Computed values

1. vanadium iron nitride (VFe3N) (No. 123), under biaxial strain of -1.5% in the (110) plane, other dimensions fixed: PBEsol (remark: doubtful) DOS near EF (about ±0.2 eV) 0.910 states/eV per atom, spin polarization near the Fermi level 4.89 %, maximum site-projected spin moment 2.191 Bohr magnetons, ΔE vs. the undeformed cell 8.723 meV per atom, mean in-plane stress σ∥ (positive = tensile) -9.615 GPa
2. 3R-NbS2: rSCAN DOS near EF (about ±0.2 eV) 0.851 states/eV per atom, ⟨vF⟩ 2.430 10⁵ m/s
3. neodymium vanadium oxide (NdVO3) (No. 221): PBEsol DOS near EF (about ±0.2 eV) 1.519 states/eV per atom, spin polarization near the Fermi level 73.94 %, maximum site-projected spin moment 3.169 Bohr magnetons
4. SnGe2Si5 (No. 156), under 6 GPa pressure: GFN1-xTB (tight binding) DOS near EF (about ±0.2 eV) 0.127 states/eV per atom
5. gamma′-Cu3Al, ε_biax = -3% in the (001) plane: PBEsol DOS near EF (about ±0.2 eV) 0.282 states/eV per atom, ΔE vs. the undeformed cell 18.44 meV per atom, mean in-plane stress σ∥ (positive = tensile) -8.489 GPa
6. barium tantalum oxide (BaTaO3) (No. 221), lattice fixed to that of BaCeO3: r2SCAN DOS near EF (about ±0.2 eV) 0.345 states/eV per atom
7. rutile WO2 (No. 136): r2SCAN (remark: doubtful) DOS near EF (about ±0.2 eV) 0.240 states/eV per atom
8. SrRuO3 (I4/mcm), +2.4% uniaxial strain along [110]: vdW-DF-C09 DOS near EF (about ±0.2 eV) 0.770 states/eV per atom, spin polarization near the Fermi level -20.46 %, maximum site-projected spin moment 0.495 Bohr magnetons [observed: SrRuO3 (Pnma): ordered moment 1.4 μB (for Ru, at a low temperature, by neutron diffraction, on a powder)]